Simulation summary

crystal & symmetry & case & lab value & method & remark & highest Γ-point phonon frequency [1/cm] \\
\hline
rock-salt PbTe & - & - & highest zone-centre phonon = 31.7 cm⁻¹ (a transverse optical mode, at 300 K) & PET-MAD-S 1.6 (machine-learned potential) & without LO-TO splitting & 34 \\
SiGe & P21/m & -2.4% biaxial strain in the (001) plane & Si0.5Ge0.5 (diamond-type random alloy, Fd-3m): highest zone-centre phonon = 490 cm⁻¹ (film, 300 K, Raman scattering) & Tersoff (force field) & without LO-TO splitting & 539 \\
Fe6GaSn & P-6m2 & - & - & PET-OMat-S (machine-learned potential) & without LO-TO splitting & 283 \\
ordered Ge$_{0.75}$Si$_{0.25}$ & C2/m & ε$_{biax}$ = +1.6% in the (100) plane & - & PBEsol & without LO-TO splitting & 430 \\
Fe4Ni & Fmmm & - & - & EAM (force field) & without LO-TO splitting & 302 \\
ordered Sc$_{0.25}$Ga$_{0.75}$N & Pm$\bar{3}$m & ε$_{biax}$ = +1.5% in the (110) plane & - & SevenNet-l3i5 (machine-learned potential) & without LO-TO splitting & 539 \\
ordered Cd$_{0.5}$Zn$_{0.5}$S & R3m & ε$_{biax}$ = -1% in the (10$\bar{1}$0) plane & - & PET-OMat-S (machine-learned potential) & without LO-TO splitting & 316 \\
AlAsO$_{3}$ & R3m & - & - & SevenNet-l3i5+D3(BJ) (machine-learned potential) & without LO-TO splitting & 761 \\